Calculated properties

| crystal | space group | system | theory | remark | highest Γ-point phonon frequency [cm-1] | experimental value |
|---|---|---|---|---|---|---|
| InMnGaF6 | No. 149 | -3% isotropic strain within the (0001) plane | DFT (PBEsol) | without LO-TO splitting | 492 | - |
| Ag5Cu3 | No. 123 | under uniaxial strain of +0.75% in the [110] direction | PET-OMat-S (machine-learned potential) | without LO-TO splitting | 214 | - |
| Ti6PdPt | No. 200 | +1.5% isotropic strain within the (110) plane | HSE06 hybrid DFT | without LO-TO splitting | 301 | - |
| LaAgTe | P4/nmm | -0.75% uniaxial strain along [100] | DFT (PBEsol) | without LO-TO splitting | 148 | - |
| 3R-MoSe2 | No. 160 | - | rev-vdW-DF2 | without LO-TO splitting | 342 | MoSe2 (2H, P63/mmc): highest zone-centre phonon 353 cm⁻¹ (few layers, film, 2 layers, 300 K, confocal Raman) |
| Ni5Sn | No. 65 | - | r2SCAN meta-GGA | without LO-TO splitting | 268 | - |
| Nb3W5 | No. 229 | - | DFT (PBEsol) | without LO-TO splitting | 264 | - |
| Hf4InGaO2 | No. 187 | - | HSE06 hybrid DFT | without LO-TO splitting | 456 | - |
| ZrSn5N8 | No. 166 | - | PET-MAD-S 1.6+D3(BJ) (machine-learned potential) | without LO-TO splitting | 777 | - |
| RuAuZn2 | P4/mmm | - | MACE-MPA-0 (machine-learned potential) | without LO-TO splitting | 186 | - |
| MgY2Ag | No. 225 | - | HSE06 hybrid DFT | without LO-TO splitting | 226 | - |
| Nb5Ga | No. 10 | under uniaxial strain of +0.75% in the [100] direction | r2SCAN meta-GGA | without LO-TO splitting | 239 | - |